DFT results

HSEsol run on CdZnBe2Se4 (Pc, No. 7) finished: calculated band gap = 3.20 eV
DFT-HSE06 run on Co2NiGa3 (P4/mmm) finished: DOS near EF (about ±0.4 eV) = 0.225 states/eV per atom
DFT-PBEsol run on KCd2InSe4 (I-42m) (remark: doubtful: it relaxed to a cell whose proportions differ from the given one's by over 8%) finished: atomic volume = 30.7 A^3/atom
PET-OMAD-S (machine-learned potential) run on monoclinic Ga2O3, ε_biax = -1.5% in the (001) plane finished: isotropic average of the lattice thermal conductivity tensor at room temperature = 17.46 W/(m K), isotropic average of the lattice thermal conductivity tensor at room temperature in the absence of isotopic disorder = 17.66 W/(m K) [measured: unstrained Ga2O3 (β, C2/m): thermal conductivity = 21 W/(m K)]
r²SCAN+SOC run on Ta4Ti2ZrHfGe4 (Amm2, No. 38), under an applied pressure of 16 GPa finished: atomic volume = 16.3 A^3/atom
r²SCAN+D3(BJ)-ATM run on wurtzite-derived BeSiN2, under an applied pressure of 5 GPa finished: orientationally averaged electronic relative permittivity εr,∞ = 4.258, polarization-averaged long-wavelength refractive index = 2.063
optB88-vdW run on La3CdO (Pm-3m, No. 221), +1% uniaxial deformation along [110] (remark: without LO-TO splitting) finished: highest phonon wavenumber at q = 0 (without LO–TO splitting) = 348 cm^-1
DFT-r2SCAN run on In2ZnLa (P4/mmm, No. 123) finished: in-plane ρλ product = 17.09 10⁻¹⁶ Ω m², bulk resistivity × MFP, c direction = 18.57 10⁻¹⁶ Ω m²
EAM (force field) run on NiCuAl2 (I-4m2) (remark: doubtful: it relaxed to a cell whose proportions differ from the given one's by over 8%) finished: second-order elastic constant C44 = 43.42 GPa, VRH Poisson's ratio = 0.348
PBEsol+DMFT run on AlNi2W (P4/mmm, No. 123) finished: calculated band gap = 0.00 eV
DFT-HSE06 run on CdCu2SiTe3S (Cm, No. 8) finished: ρ_calc = 5.484 g/cm^3, average nearest-neighbor distance = 2.401 Å, lattice parameter a = 8.435 Å, cell length b = 8.523 Å, lattice constant c = 7.053 Å, β angle of the conventional unit cell = 125.4 deg
r²SCAN+SOC run on AgAl5 (P-62m) finished: atomic volume = 16.4 A^3/atom
rVV10 run on 2H-WS2 (P6_3/mmc, No. 194), +4.5% shear, axes [0001] and [1-100] (remark: without LO-TO splitting) finished: highest phonon wavenumber at q = 0 (without LO–TO splitting) = 419 cm^-1 [measured: unstrained WS2 (P63/mmc): highest zone-centre phonon = 438.3 cm⁻¹ (powder, 300 K, infrared reflectance)]
DFT-PBEsol run on Sc3Rh3FeCo2Cd3 (Imm2) finished: formation enthalpy = -0.25 eV atom⁻¹
MACE-MPA-0 (machine-learned potential) run on LuBiO3 (R3c) finished: formation enthalpy = -2.60 eV atom⁻¹
DFT-r2SCAN run on ZnLiPO4 (I-4, No. 82) finished: hole effective mass mh* harmonically averaged over directions = 2.795 m_0
r²SCAN+rVV10 run on MoB2 (Pmmn) finished: DOS near EF (about ±0.2 eV) = 0.188 states/eV per atom
DFT-HSE06 run on PdNiF6 (R-3), +0.75% shear strain between [0001] and [11-20] (remark: without LO-TO splitting) finished: highest phonon wavenumber at q = 0 (without LO–TO splitting) = 603 cm^-1
DFT-r2SCAN run on RhYH6 (R-3m, No. 166) finished: elastic-constant Debye temperature TD = 509.6 K
PET-MAD-S 1.6 (machine-learned potential) run on Hg4ZnMgSe4Te2 (Cm, No. 8), under an applied pressure of 2 GPa finished: atomic volume = 28.6 A^3/atom
MS1 run on RuGa2 (Fddd) finished: formation enthalpy = -0.48 eV atom⁻¹ [measured: formation enthalpy = -123 kJ/mol, or -0.425 eV per atom (give or take 0.017, by direct synthesis calorimetry)]
HSE06+D3 run on alpha-O, under an applied pressure of 1.5 GPa finished: atomic volume = 15.6 A^3/atom
SevenNet-l3i5 (machine-learned potential) run on Mo5Ti (Cmmm, No. 65) finished: formation enthalpy = -0.12 eV atom⁻¹
PBEsol+SOC run on Co4La2Sb3As (Amm2, No. 38) finished: DOS near EF (about ±0.4 eV) = 0.756 states/eV per atom, largest local spin magnetic moment μ_spin = 0.844 μ_B, magnitude of the largest atomic orbital magnetic moment = 0.075 μ_B
DFT (LDA) run on Zn2FePd3 (P4/mmm, No. 123) finished: formation enthalpy = -0.36 eV atom⁻¹
r²SCAN+D3(BJ) run on Nb4C3 (I4/mmm), on the lattice of W4C3 finished: DOS near EF (about ±0.2 eV) = 0.373 states/eV per atom
DFT-HSE06 run on Lu3LaN2Se2F2 (Cm, No. 8) (remark: doubtful: it includes the strain energy of another functional's geometry) finished: mixing energy relative to La2NSeF and Lu2NSeF in the C2/m structure = 42.91 meV/atom
DFT-HSE06 run on CaYCuAl (F-43m), on the lattice of CaYCuGa finished: calculated band gap = 0.00 eV
DFT-r2SCAN run on Zr2OS (P6_3/mmc, No. 194) finished: ρ_calc = 6.521 g/cm^3, average nearest-neighbor distance = 2.416 Å, lattice parameter a = 3.234 Å, lattice constant c = 12.96 Å, ⟨d⟩ from the O site to its 6 NNs = 2.355 Å
DFT-HSE06 run on AuCuPb2O4 (P4/mmm, No. 123), lattice fixed to that of Ba2CuAuO4 finished: calculated band gap = 0.00 eV
DFT-PBEsol run on ZnCdSe2 (P6_3mc, No. 186) finished: formation enthalpy = -0.59 eV atom⁻¹
DFT-r2SCAN run on Mg2Sr3BaAs4 (Cm, No. 8), +1.5% [001] uniaxial strain, lateral dimensions fixed finished: total (electronic + ionic) dielectric constant = 15.0